Computed values

Ta3HfW2 (P4/mmm) by HSE06 → calculated band gap 0.00 eV
BaCaMg (I4mm), +1% biaxial strain in the (110) plane by HSE06 → calculated band gap 0.00 eV
hexagonal diamond Si (P63/mmc), +2% biaxial strain in the (11-20) plane, other dimensions held by CAM-B3LYP → calculated band gap 3.70 eV; vs observed: unstrained Si (4-layer polytype, P63/mmc): band gap = 1.2 eV (optical transmission)
GaAlO2 (R-3m), +1.2% uniaxial strain along [1-100] by HSE06 (remark: doubtful) → calculated band gap 0.74 eV
HfTiSe2Te2 (P2/m), +2% uniaxial strain along [010] by LDA (VWN) → calculated band gap 0.00 eV
rhombohedral Ge4MnSSe4 (R3m) by PBEsol (remark: not the ground state; doubtful: the gap is so narrow that the bands may be crossed or inverted) → calculated band gap 0.12 eV
TaNi2B2 (I4/mmm), on the lattice of HfNi2B2 by HSE12+SOC → calculated band gap 0.00 eV
orthorhombic ordered Rb0.5K0.5Sr0.75Ca0.25Bi (Fmm2), on the lattice of Rb2K2Sr3CaSb4 by HSE06 → calculated band gap 1.32 eV
cubic Mn3Sn (Fm-3m) by PBEsol (remark: not the ground state) → calculated band gap 0.00 eV; vs observed: Mn3Sn (P63/mmc): band gap = 0 eV (a metal, no gap)
monoclinic ordered In0.25Ga0.25Al0.5N (C2/m), at 7.5 GPa by LDA → calculated band gap 2.05 eV
tetragonal ordered Mg0.5Zn0.5S (I-42d), +3% uniaxial strain along [110] by r2SCAN → calculated band gap 3.27 eV
TaNi5 (Cmmm), -0.75% biaxial strain in the (001) plane by PBEsol → calculated band gap 0.00 eV
hexagonal AsClTe (P63mc), -1.2% uniaxial strain along [1-100] by GAM → calculated band gap 1.30 eV
rhombohedral BeHgMg2S4 (R3m) by HSE06 → calculated band gap 2.17 eV
gamma-CuTi (P4/nmm), +4.5% shear strain between [100] and [001] by HSE06 → calculated band gap 0.00 eV
rhombohedral Br6CaPt (R-3) by vdW-DF-cx → calculated band gap 1.20 eV
rhombohedral Hf2N6TaZr3 (R32) by HSE06 → calculated band gap 0.00 eV
CaO by CAM-B3LYP → calculated band gap 8.54 eV; vs observed: band gap = 7.0 eV
tetragonal AgBCd2O4 (I-42m), on the lattice of AgZn2BO4 by HSE06 → calculated band gap 1.75 eV
LiIn2BiS2 (I-4m2) by PBEsol → calculated band gap 0.00 eV
MnFe2 (Cmcm) by mBEEF → calculated band gap 0.00 eV
Be2HgZnTe4 (Cm) by HSE06 → calculated band gap 1.81 eV
Au3NbTe4 (P-43m), -3% biaxial strain in the (110) plane by HSE06 → calculated band gap 1.41 eV
monoclinic Cd5S3SeTe2Zn (Cm) by LDA → calculated band gap 0.21 eV